crystal	symmetry	case	theory	remark	result	experiment
W2Pt	I4/mcm	-	N12	-	enthalpy of formation 0.12 eV atom⁻¹	-
BiSb3Te6	R3m	-	optB88-vdW	doubtful: it includes the strain energy of another functional's geometry	enthalpy of formation -0.15 eV atom⁻¹	-
LaMn<sub>2</sub>Sb<sub>2</sub>	P-3m1	-	vdW-DF2	-	total magnetic moment per atom 0.00 μB/atom	-
LaMg6In2	P4/mmm	-	DFT-r2SCAN	-	DOS within ~0.2 eV of E<sub>F</sub> 0.360 states/eV per atom	-
Mg<sub>6</sub>ZrSn	Amm2	-	optB88-vdW	doubtful: it includes the strain energy of another functional's geometry	enthalpy of formation -0.05 eV atom⁻¹	-
Mg2Si	Fm-3m	-	PBEsol on HSE06 bands + spin-orbit coupling	-	mean mobility of electrons over crystal directions at room temperature 548.5 cm2/V·s; directionally averaged hole mobility at room temperature 165.3 cm2/V·s	electron mobility 405 cm²/(V s) (300 K, Hall mobility), hole mobility 70 cm²/(V s) (antifluorite, 298 K)
HfVSe<sub>2</sub>Te<sub>2</sub>	P2/m	-	r2SCAN+D3(BJ)+SOC	-	DOS within ~0.2 eV of E<sub>F</sub> 0.329 states/eV per atom; maximum local spin moment 1.718 Bohr magnetons; maximum on-site orbital magnetic moment (absolute value) 0.010 Bohr magnetons	-
Ba2TaSnO6	P4/mmm	+0.75% uniaxial strain along [110]	DFT-PBEsol	-	softest optical mode frequency at q = 0 (negative if unstable) -50.21 cm-1	-
ordered SnS<sub>1.5</sub>Te<sub>0.25</sub>Se<sub>0.25</sub>	P1	-	SevenNet-l3i5+D3(BJ) (machine-learned potential)	-	bulk modulus B 26 GPa	-
α-Bi<sub>2</sub>SeO<sub>5</sub>	-	+1.6% axial strain in the [001] direction	HSE06+D3(BJ)	-	calculated E<sub>gap</sub> 4.08 eV	-
In3GaPAs3	R3m	-	DFT (LDA)	doubtful: it includes the strain energy of another functional's geometry	enthalpy of formation -0.21 eV atom⁻¹	-
Cd3ZnSe2Te2	R3m	-	r2SCAN+SOC	-	enthalpy of formation -0.64 eV atom⁻¹	-
ordered Cd<sub>0.5</sub>Zn<sub>0.5</sub>S<sub>0.5</sub>Se<sub>0.5</sub>	P6<sub>3</sub>mc	-	GLLB-SC	-	calculated lowest direct bandgap 2.233 eV	Cd0.5Zn0.5S0.5Se0.5 (wurtzite, P63mc): band gap 2.45 eV (film, 300 K, optical transmission)
B<sub>2</sub>NP	Pmn2<sub>1</sub>	-1.5% axial strain in the [010] direction	AM05	-	calculated E<sub>gap</sub> 0.46 eV	-
LiZrNO	P-6m2	-	rMS-RPBEl	-	atomic volume 12.4 Å3/atom	-
BaSr<sub>2</sub>CaPt	P4/mmm	-	MACE-MPA-0 (machine-learned potential)	-	softest optical mode frequency at q = 0 (negative if unstable) 32.53 cm-1	-